Simulation summary

[PBE+D3(BJ)] HfCl4 (P-1), neutral Cl vacancy (1-fold site), 30-atom cell, Cl-rich: defect formation energy = 3.7 eV
[PBE] AlGa2NP2, film, in (010) orientation,, about 7 Å thick, orientation given in the ordered crystal's axes, with arsenic in place of the outermost phosphorus: conduction band minimum below the vacuum level = 3.7 eV
[PBE] MgPd, film, in (110) orientation,, slab thickness of about 9 Å (remark: doubtful): density of electronic states g(E) within roughly 0.2 eV on either side of the Fermi level = 0.426 states/eV per atom
[PW91] Pb2Sn2Se3S, sheet (remark: doubtful: it includes the strain energy of another functional's geometry): enthalpy of mixing from the two-dimensional end members PbSnS2 and PbSnSe2 of the same structure type = 14.37 meV atom⁻¹
[PBEsol] CuNi3Sn2 (Immm, No. 71) (remark: doubtful: it includes the strain energy of another functional's geometry): E_form = -0.1 eV/atom
[SevenNet-0 (machine-learned potential)] InNi2Sb (Pmn21, No. 31): volume per atom = 17 Å³/atom
[PBE] MoRu3 (P63/mmc, No. 194), (0001) slab, film 6.5 angstroms in thickness (remark: doubtful: it includes the strain energy of another functional's geometry): γ_surf = 2.5 J m-2
[HSE06@PBE] NaBiSSe (R3m), (11-20) surface, 6.1 Å film: conduction band minimum below the vacuum level = 3.8 eV
[PBEsol] Ac2BrClO2 (P4mm, No. 99), Cl-site S (S_Cl), 1 out of 4: M_tot per cell = 1 μB, largest on-site spin moment = 0.602 μB
[PBEsol] CrSi (P213), neutral Cr vacancy, 32-atom cell: density of electronic states g(E) within roughly 0.4 eV on either side of the Fermi level = 0.903 states/eV per atom
[HSE06] B1 ClLi, (001) slab, film 12.9 angstroms in thickness: theoretical band-gap energy = 7.0 eV; vs lab value: bulk ClLi (Fm-3m): band gap 9.4 eV
[PW91] AlO3Sc (R3c, No. 161), (11-20) slab, film 10.1 angstroms in thickness (remark: doubtful: it includes the strain energy of another functional's geometry): γ_surf = 1.4 J m-2